DFT results

Q: What does SevenNet-l3i5 (machine-learned potential) give for ZnSnN2 (space group Pmc21)?
A: The volume is 13.9 Å³ per atom.

Q: What does PBE give for ordered Hf0.5Zr0.5C (space group R-3m) ((0001) plane strained biaxially by +1%)?
A: The volume is 12.8 Å³ per atom.

Q: What does optB88-vdW give for ZrSSe (space group P-3m1)?
A: The volume is 24.2 Å³ per atom.

Task: estimate the revTPSS result for WO3 (space group P21/c).
Answer: volume 14.0 Å³ per atom
In experiments on WO3 (P4/nmm), the volume is 13.83 Å³/atom (diffraction).

Q: What does PBE give for InGaPSb (space group Pmm2)?
A: The volume is 28.3 Å³ per atom.

Task: estimate the non-SCC DFTB (tight binding) result for alpha-quartz SiO2 (space group P3221) (-1.6% biaxial strain in the (0001) plane).
Answer: volume 11.9 Å³ per atom
In the lab, unstrained SiO2 (P3221) shows a volume of 12.56 Å³/atom (diffraction).

Task: estimate the PBEsol result for Ru (space group Fm-3m) (at a pressure of 4 GPa).
Answer: volume 13.2 Å³ per atom
Measurements on Ru (P63/mmc) at ambient pressure find a volume of 13.55 Å³/atom (diffraction).

Q: What does PET-OMAD-S (machine-learned potential) give for HfZrTiGeO8 (space group I-4) ((001) plane strained biaxially by +1%)?
A: The volume is 10.5 Å³ per atom.

Q: What does PBE+U give for FeNi4W3O16 (space group C2)?
A: The volume is 10.9 Å³ per atom.

Task: estimate the PET-OMat-S (machine-learned potential) result for Pt5Ni3Ge2Si6 (space group Pm) (+0.75% uniaxial strain along [100]).
Answer: volume 14.6 Å³ per atom

Q: What does PBEsol give for A15 Nb3Pt ((001) plane strained biaxially by +1%)?
A: The volume is 17.1 Å³ per atom.
When unstrained Nb3Pt (Pm-3n) is measured, the volume is 17.16 Å³/atom (diffraction).

Task: estimate the PBE result for Te2SO9 (space group Cmmm) (at 16 GPa).
Answer: volume 12.1 Å³ per atom

Task: estimate the r²SCAN result for LiCuS (space group P63/mmc) (+1% biaxial strain in the (0001) plane).
Answer: volume 14.9 Å³ per atom

Task: estimate the LDA result for HgCdSTe (space group P3m1).
Answer: volume 29.0 Å³ per atom

Task: estimate the LDA result for LaScNb2O8 (space group C2).
Answer: volume 11.8 Å³ per atom

Task: estimate the PET-OMAD-S (machine-learned potential) result for La3Mo2N3O4 (space group Immm).
Answer: volume 13.5 Å³ per atom

Task: estimate the r²SCAN result for W2Cr5N7 (space group P-6m2).
Answer: volume 8.8 Å³ per atom

Task: estimate the rVV10 result for alpha-SnS.
Answer: volume 25.9 Å³ per atom
Experimentally, SnS (Pnma) has a volume of 24.19 Å³/atom (diffraction).

Q: What does PET-OMat-S (machine-learned potential) give for InAuP2 (space group P-4m2)?
A: The volume is 23.2 Å³ per atom.

Task: estimate the PBE+D3(BJ) result for HfTi4S3Se7 (space group P3m1) ((0001) plane strained biaxially by -2.4%).
Answer: volume 19.7 Å³ per atom

Task: estimate the r²SCAN result for NaCl-type NdS.
Answer: volume 24.0 Å³ per atom
Experimentally, it has a volume of 22.92 Å³/atom (diffraction).

Q: What does PET-OMat-S (machine-learned potential) give for CsCuBr3 (space group P63/mmc)?
A: The volume is 32.0 Å³ per atom.
In experiments on CsCuBr3 (C2221), the volume is 30.98 Å³/atom (diffraction).

Q: What does PBE give for TiTaCo6 (space group P4/mmm)?
A: The volume is 11.7 Å³ per atom.

Task: estimate the GFN1-xTB (tight binding) result for GaP (space group R-3m).
Answer: volume 23.6 Å³ per atom
When GaP (F-43m) is measured, the volume is 20.24 Å³/atom (diffraction).